Computed values

* In3Ga4V9O24 (P-3m1): r²SCAN+U volume 11 Å³ per atom
* YAu3P2 (C2/m): r²SCAN+rVV10 volume 22 Å³ per atom
* Na14LaTcSi4O20 (I-4): DFT (r2SCAN) volume 13 Å³ per atom
* BaPrZnSbO6 (R3): DFT (r2SCAN) volume 13 Å³ per atom
* K2Fe2Si2O7(O2) (P-1): DFT (r2SCAN) volume 16 Å³ per atom
* V2MnIn5 (P4/mbm): DFT (r2SCAN) volume 20 Å³ per atom
* MnFeGa2 (I-4m2): DFT (r2SCAN) volume 13 Å³ per atom
* Sr2CuNiCoFeN4 (Pccm): DFT (r2SCAN) volume 13 Å³ per atom
* InGe (Fm-3m): DFT (r2SCAN) volume 23 Å³ per atom
* TaSiO4 (P3): DFT (r2SCAN) volume 14 Å³ per atom
* TbInSiO5 (C2/c): DFT (r2SCAN) volume 13 Å³ per atom
* simple cubic Bi: r²SCAN+rVV10 volume 34 Å³ per atom [expt.: Bi (R-3m): volume 35.39 Å³/atom (diffraction)]
* V4Zn2N (Fd-3m): DFT (r2SCAN) volume 12 Å³ per atom
* B3NO6 (P1): DFT (r2SCAN) volume 17 Å³ per atom
* ZrCr2 (I41/amd): DFT (r2SCAN) volume 17 Å³ per atom [expt.: ZrCr2 (Fd-3m): volume 15.65 Å³/atom (diffraction)]
* MnGaAlTe3Se (Pmn21): r²SCAN+rVV10 volume 29 Å³ per atom
* Ba2ZnZrS5 (Cm): DFT (r2SCAN) volume 25 Å³ per atom
* AlVO(BO3) (Pnma): r²SCAN+U volume 9 Å³ per atom
* Sr3N2 (R-3c): DFT (r2SCAN) volume 23 Å³ per atom
* TaFeCoAl (F-43m): DFT (r2SCAN) volume 13 Å³ per atom
* Li4Be3O5 (C2): DFT (r2SCAN) volume 7 Å³ per atom
* HfO(NO3)2 (R-3): r²SCAN+rVV10 volume 14 Å³ per atom
* Pd3C2 (R-3m): DFT (r2SCAN) volume 11 Å³ per atom
* LiMn8N12 (P-6m2): DFT (r2SCAN) volume 12 Å³ per atom